Calculated properties

Ni<sub>9</sub>Ge (P4/mmm)
functional: DFT-PBEsol
bulk modulus: 216 GPa

ordered In<sub>0.25</sub>Al<sub>0.75</sub>N (P6<sub>3</sub>mc)
functional: DFT (r2SCAN)
formation energy: -1.2 eV per atom

CoPd<sub>4</sub>B (C2/m)
functional: DFT (r2SCAN)
volume: 13 Å³ per atom

Sc<sub>2</sub>Fe (P-1)
functional: DFT (r2SCAN)
formation energy: 0.0 eV per atom

Fe<sub>4</sub>Ru<sub>2</sub>O<sub>11</sub> (Cc)
functional: r²SCAN+U
volume: 10 Å³ per atom

CsSb (P2<sub>1</sub>2<sub>1</sub>2<sub>1</sub>)
functional: hybrid DFT (HSE06)
calculated least direct gap: 1.12 eV
lab value: band gap = 0.8 eV

Ni<sub>3</sub>V<sub>2</sub>O<sub>8</sub> (Cmce)
functional: r²SCAN+U
density: 4.85 g/cm³
energy above competing phases: -24 meV/atom
lab value: density = 4.86 g/cm³ (powder, X-ray density, X-ray and neutron diffraction)

MgMo<sub>2</sub>Se<sub>7</sub> (P1)
functional: r²SCAN+rVV10
formation energy: -0.7 eV per atom

CrHfF<sub>6</sub> (I4/mmm)
functional: DFT (r2SCAN)
volume: 17 Å³ per atom

Zr<sub>3</sub>MoN<sub>5</sub> (P2<sub>1</sub>/m)
functional: r²SCAN+rVV10
density: 6.48 g/cm³
energy above competing phases: 16 meV/atom
cohesive energy: 6.91 eV/atom

Ca<sub>3</sub>Sn (Pm-3m)
functional: DFT (r2SCAN)
volume: 31 Å³ per atom

B1 CaTe
functional: hybrid DFT (HSE06)
calculated band gap: 2.3 eV
lab value: optical gap = 4.1 eV